First-principles data

crystal; symmetry; case; method; remark; result; experimental value
Na3TeF; Pm-3m, cubic; +1.5% biaxial strain in the (001) plane; PET-MAD-S 1.6+D3(BJ) (machine-learned potential); -; V/N 19.8 Å³ per atom; -
Ga2Al2AsSb3; Fmm2, orthorhombic; Aem2 order; HSE; -; computed VBM–CBM gap 1.00 eV; -
Mg3Zn5S6Te2; P3m1; -; PET-OMAD-S (machine-learned potential); without LO-TO splitting; highest optical phonon frequency at Γ 363 cm⁻¹; -
Sc2Cu2Sn; P4/mbm, tetragonal; -; r²SCAN; -; computed VBM–CBM gap 0.00 eV; -
MgCuCl3; R-3; -; PET-OMAD-S (machine-learned potential); -; lowest optical-branch frequency at the BZ center (negative for an imaginary mode) 58.53 cm⁻¹; -
Pt2NiCu2Al5; Cm, monoclinic; -; GGA-PBEsol; -; average DOS within approximately ±0.2 eV of the Fermi level 0.276 states/eV per atom; -
Ag5Al; Cmmm, orthorhombic; -; r2SCAN+SOC; -; average DOS within approximately ±0.2 eV of the Fermi level 0.284 states/eV per atom; -
AlSe2; Pa-3, cubic; -; PBEsol+D3(BJ); -; average DOS within approximately ±0.4 eV of the Fermi level 0.605 states/eV per atom; -
Hf3C2Sb; P63/mmc, hexagonal; +1.5% biaxial strain in the (0001) plane; SevenNet-l3i5 (machine-learned potential); -; V/N 16.3 Å³ per atom; -
Ti2MoPt; P4/mmm, tetragonal; -; GGA-PBEsol; -; V/N 15.2 Å³ per atom; -
PdTe5; Cmmm, orthorhombic; -; GGA-PBEsol; -; heat of formation -0.14 eV per atom; -
galena (PbS); Fm-3m; +1% biaxial strain in the (110) plane, other dimensions held; AM05; without LO-TO splitting; highest optical phonon frequency at Γ 71 cm⁻¹; unstrained PbS (Fm-3m): highest zone-centre phonon = 65.04 cm⁻¹ (300 K, zone-centre TO phonon)
AlSiTe3; C2/m, monoclinic; on the lattice of InSiTe3; LDA; -; computed minimum direct energy gap 1.098 eV; -
ZnGa2S2TeSe; P1, triclinic; -; rMS-RPBEl; -; effective mass of electrons 0.19 m_0; -
BaSrAu3; Amm2, orthorhombic; at 2 GPa; r²SCAN; -; "cell parameter a 4.666 Å; cell length b 4.118 Å; lattice constant c 29.05 Å; density 9.709 g/cm3; mean NN distance 2.987 Å; shortest Au–neighbor distance in the first coordination shell 2.694 Å"; -
C4H7BrINSe2; Cc, monoclinic; on the lattice of C4H7BrINS2; GGA-PBEsol; -; computed VBM–CBM gap 2.27 eV; -
Ti4CrFe3; P4/mmm, tetragonal; -; GGA-PBEsol; -; V/N 12.7 Å³ per atom; -
Hf2PtS2Se4; Cm; +2% uniaxial strain along [001], other dimensions held; HSE06+D3(BJ); -; effective mass of electrons 1.32 m_0; -
Hf3Pb2; P4/mbm, tetragonal; -; r²SCAN; -; "elastic stiffness c33 152.2 GPa; elastic stiffness c44 69.70 GPa; polycrystalline Poisson's ratio ν (Hill average) 0.300; v_L (polycrystal) 3.621 km s⁻¹; polycrystalline transverse sound velocity 1.934 km s⁻¹; θ_D from the mean sound velocity 225.8 K"; -
D019 Ni3In; -; -2.4% uniaxial strain along [0001], other dimensions held; PET-OMat-S (machine-learned potential); -; "E(ε) − E(0) 6.767 meV/atom; uniaxial stress (tension positive) -7.116 GPa"; -
CdFe2O4; Imma; -; GGA-PBEsol; -; bulk modulus B 163 GPa; -
Ca2TaPt4Si3; P-4m2, tetragonal; -; r2SCAN+SOC; -; heat of formation -0.91 eV per atom; -
C22H8NiO6S12; P21/c; at 1.5 GPa; MACE-MPA-0+D3(BJ) (machine-learned potential); -; V/N 13.8 Å³ per atom; C22H8NiO6S12 (P21/c) at ambient pressure: volume = 14.38 Å³/atom (290 K, diffraction)
Cs2TlCl5; I4mm, tetragonal; -; r2SCAN0; -; computed minimum direct energy gap 4.628 eV; -